DFT results

WTaAl2 (space group P4/mmm), on the lattice of TiTaAl2
functional: r2SCAN meta-GGA
resistivity times mean free path, ρλ (in the basal plane): 8.091 10⁻¹⁶ Ω m²
resistivity times mean free path, ρλ (along c): 9.914 10⁻¹⁶ Ω m²

perovskite MgCNi3
functional: PET-OMAD-S (machine-learned potential)
longitudinal speed of sound in a polycrystal: 6.559 km/s
transverse speed of sound in a polycrystal: 3.361 km/s
elastic Debye temperature: 508.1 K
experimental value: Debye temperature 280 K (cubic anti-perovskite)

YRu2Si2 (space group I4/mmm), on the lattice of LaRu2Si2
functional: DFT (PBEsol)
density of states within about 0.2 eV of the Fermi level: 0.517 states/eV per atom
Drude plasma energy (mean over directions): 4.463 eV
Drude plasma energy (in the basal plane): 3.977 eV
Drude plasma energy (along c): 5.303 eV
resistivity times mean free path, ρλ (mean over directions): 13.94 10⁻¹⁶ Ω m²
resistivity times mean free path, ρλ (in the basal plane): 16.98 10⁻¹⁶ Ω m²

ordered Sc0.5Ga0.5N (space group R-3m, rhombohedral)
functional: DFT (PBEsol)
volume: 10.3 Å³ per atom

L10 PdAu (space group P4/mmm, tetragonal)
functional: PET-OMAD-S (machine-learned potential)
shear modulus (Hill average): 36.47 GPa
Young's modulus (Hill average): 102.4 GPa
highest zone-centre vibration of the computed cell: 195.1 cm⁻¹
energy of mixing from Pd and Au in the Fm-3m structure: -85.65 meV/atom
Poisson's ratio (Hill average): 0.404
longitudinal speed of sound in a polycrystal: 3.750 km/s

AlB2N2P (space group I-4m2, tetragonal)
functional: PET-MAD-S 1.6 (machine-learned potential)
formation energy: -0.71 eV per atom

NiCu2Ag (space group P4/mmm)
functional: DFT-LDA
formation energy: 0.12 eV per atom

epsilon-TiH2
functional: DFT (PBEsol)
resistivity at 300 K: 23.6 μΩ cm
experimental value: TiH2 (Fm-3m): resistivity 71 μΩ cm (polycrystal, 298 K, AC impedance at 10 Hz)